ZnCdSSe in P3m1, (11-20) surface plane, t<sub>film</sub> = 4.1 Å; DFT-PBE; average nearest-neighbour interatomic distance 2.363 Å; slab thickness between the outermost nuclei 2.420 Å; minimum atomic pair distance r<sub>min</sub> 2.281 Å
B<sub>2</sub>NP in P3m1, neutral V<sub>N</sub>, 36 atoms/cell; DFT-PBEsol; mean radial shift ⟨Δr⟩ of the defect's first neighbours (negative if inward) -0.386 Å; largest atomic shift in the host crystal 1.732 Å
rutile VO2 in P42/mnm; DFT (LDA); atomic volume 9 Å^3/atom; vs experiment: volume = 9.77 Å³/atom (diffraction)
Mg4SSeTe2 in Pm, #6, selenium-site bromine, 1 in 4; DFT-PBE (remark: doubtful: the moment doesn't fit the electron count, so bands are partly filled on this k-mesh); net spin magnetization integrated over the cell 0.831 Bohr magnetons; largest on-site spin moment 0.071 Bohr magnetons
Cd2Sb2Te5 in P-3m1, neutral Te interstitial, 36-atom cell, from the pure elements; PBE+D3(BJ); formation energy 2.4 eV
yttrium platinum antimonide (YPtSb) in F-43m, Ge<sub>Sb</sub>, doped with 12.5% germanium; DFT (r2SCAN); unit-cell parameter a 6.566 Å; average nearest-neighbor distance at the 4-coordinate dopant site 2.804 Å; change in cell volume per atom -0.856 %
ordered W<sub>0.5</sub>Mo<sub>0.5</sub>O<sub>3</sub> in Pmn2<sub>1</sub>; DFT (r2SCAN); calculated min. direct gap 2.503 eV
ordered Ta<sub>0.5</sub>Nb<sub>0.5</sub>C in P-6m2, (11-20) surface plane, t<sub>film</sub> = 7.6 Å; DFT-PBEsol; density of states within about 0.2 eV of the Fermi energy 0.406 states/eV per atom
1T-hafnium(IV) sulfide in P-3m1, two-dimensional (2D) nanosheet, N = 3 layers; vdW-DF-cx; electron affinity χ 5.2 eV
3R-gallium monoselenide; vdW-DF-cx; hole effective mass m<sub>h</sub>* harmonically averaged over directions 0.262 m_e; vs experiment: GaSe (phase not stated): hole mass = 0.5 m_e (density-of-states, approximate value, p-type, Hall constant)
tetragonal germanium disulphide in I-42d, (110) surface plane, t<sub>film</sub> = 7.9 Å; PBEsol+D3(BJ); electron affinity χ 4.4 eV
rutile-type iridium(IV) oxide, (001) surface plane, t<sub>film</sub> = 4.7 Å; DFT-PBEsol; density of states within about 0.2 eV of the Fermi energy 1.043 states/eV per atom